Calculated properties

Within r²SCAN, a neutral vacant titanium site (VTi) (next to 1 C and 5 N) in Ti4CN3 (space group #65) (supercell of 32 atoms) is found to have an average DOS within approximately ±0.4 eV of the Fermi level of 0.299 states/eV per atom. Within PBE0@PBE, a 2D slab of In2SeS (space group #160) (1L nanosheet) (remark: doubtful) is found to have an E_vac − E_CBM of 3.78 eV. Within GGA-PBEsol, Cd8TeS3Se4 (space group #160) is found to have a theoretical electronic band gap of 0.39 eV. BiTlCl4 (space group #65) was studied in GGA-PBEsol, where its a equals 9.807 angstrom, its unit-cell parameter b equals 10.07 angstrom, its unit-cell parameter c equals 4.148 angstrom, its volumetric mass density equals 4.500 g cm⁻³, its ⟨dNN⟩ equals 2.758 angstrom and its mean interatomic distance between bismuth and its 6 nearest neighbouring atoms equals 2.727 angstrom. AlAg (space group #6) was studied in GGA-PBEsol, where its average DOS within approximately ±0.4 eV of the Fermi level equals 0.313 states/eV per atom. A neutral H interstitial in Si7Ge6Sn (space group Cm) (42-atom cell, from the pure elements) was studied in r²SCAN (remark: doubtful: it includes the strain energy of another functional's geometry), where its energy of formation equals 1.61 eV. Within HSE06@PBE, the (11-20) surface of InGaN2 (space group R3m) (10.2 Å film) is found to have a theoretical electronic band gap of 1.40 eV. When In0.5Ga0.5N (alloy, wurtzite, P63mc) is measured, the band gap is 1.75 eV (film, 295 K, optical absorption). GeSiCSn (space group #160) was studied in GGA-PBEsol, where its average DOS within approximately ±0.4 eV of the Fermi level equals 0.056 states/eV per atom.